formula	symmetry	case	functional	average volume per atom [A^3/atom]	lab value
BaLa2TiO6	R32	at 8 GPa	PBE	16.4	-
LaPd$_5$	P6/mmm	-	PBE	18.8	volume 17.97 Å³/atom (diffraction)
RuNiSi$_2$	P2$_1$	uniaxially strained by +1% along [010]	PBEsol	12.0	-
ordered W$_{0.75}$Mo$_{0.25}$S$_2$	Pmm2	ε$_{biax}$ = -3.6% in the (010) plane	CHGNet 0.3.0+D3(BJ) (machine-learned potential)	17.0	-
TaW	Cmmm	-	PBEsol	16.5	-
Ti$_2$WMoSi$_4$	Pm	ε$_{biax}$ = +1% in the (001) plane	LDA	14.1	-
Cd$_2$Mn$_3$O$_5$	I4/mmm	-	MACE-MPA-0 (machine-learned potential)	12.5	-
Mo$_4$NiP	P4/mcc	-	PBE	14.1	-